First-principles data

* rock-salt RbF [Fm-3m]: PBE+D3 formation enthalpy -2.7 eV per atom; vs experiment: formation enthalpy -557.7 kJ/mol (298 K)
* ThSi2 [P6/mmm]: DFT-PBE formation enthalpy -0.6 eV per atom; vs experiment: formation enthalpy -174.1 kJ/mol (hexagonal, 298 K)
* C15 Ir2Sc: SCAN formation enthalpy -0.9 eV per atom; vs experiment: formation enthalpy -198.9 kJ/mol (powder, direct synthesis calorimetry)
* BiS2Tl [R-3m]: rVV10 formation enthalpy -0.5 eV per atom
* Br5Pb2Rb [I4/mcm]: DFT-r2SCAN formation enthalpy -1.3 eV per atom
* Rb3Nb2AsSe11 [Cc]: rVV10 formation enthalpy -0.7 eV per atom
* Co2TiSi [Fm-3m], on the r2SCAN structure: RPA (remark: from ferromagnetic hcp Co and hcp Ti) formation enthalpy -0.5 eV per atom; vs experiment: formation enthalpy -245.6 kJ/mol (powder, 298 K, high-temperature direct synthesis calorimetry)
* 2H-Se2W [P63/mmc]: r2SCAN0 formation enthalpy -0.6 eV per atom; vs experiment: formation enthalpy -185.3 kJ/mol (298 K)
* IrSnZr [P-62c]: vdW-DF2 formation enthalpy -0.6 eV per atom
* jeppeite (K2Ti6O13) [C2/m]: DFT (LDA) formation enthalpy -3.3 eV per atom
* Ruddlesden-Popper O4Sr2Ti: PET-MAD (a learned potential that was trained on r2SCAN), at its own relaxed structure and not DFT's formation enthalpy -3.4 eV per atom; vs experiment: formation enthalpy -2288 kJ/mol (298 K, Kubaschewski's thermochemical tables)
* Si3U [Pm-3m]: vdW-DF2 formation enthalpy -0.1 eV per atom; vs experiment: formation enthalpy -31.2 kcal/mol (298 K)
* Eu2Ge2OS6Zn [P-421m]: r2SCAN+rVV10 formation enthalpy -1.4 eV per atom
* UO2 [Fm-3m]: r2SCAN+D3 formation enthalpy -3.7 eV per atom; vs experiment: formation enthalpy -1085 kJ/mol (cubic, 298 K)
* CeRu2Si2 [I4/mmm]: HSEsol formation enthalpy -1.1 eV per atom
* α-As2BaZn2 [Pnma]: revPBE+D3 formation enthalpy -0.6 eV per atom
* B8Cd12Ge17O58 [P-4]: vdW-DF3-opt2 formation enthalpy -1.8 eV per atom
* NaCl-type CsH: HSE06+D3 formation enthalpy -0.3 eV per atom; vs experiment: formation enthalpy -54.2 kJ/mol (rock-salt, 298 K)
* brucite H2MgO2 [P-3m1]: DFT-PBE formation enthalpy -1.7 eV per atom; vs experiment: formation enthalpy -924.66 kJ/mol (brucite, 298.15 K)
* K2Se6Sn2Zn [P4/ncc]: AM05 formation enthalpy -0.7 eV per atom
* alpha-BeH2: DFT-PBE formation enthalpy -0.1 eV per atom; vs experiment: BeH2 (phase not stated): formation enthalpy -19 kJ/mol (298 K)
* CdS4Yb2 [Fd-3m]: r2SCAN, corrected for spin-orbit coupling formation enthalpy -1.7 eV per atom
* L12 Au3Pd: r2SCAN-L formation enthalpy -0.1 eV per atom; vs experiment: Au3Pd (alloy, Fm-3m): formation enthalpy -32 kJ/mol (298 K, direct reaction calorimetry)
* β-NaFeO2-type InLiS2: DFT-r2SCAN formation enthalpy -1.1 eV per atom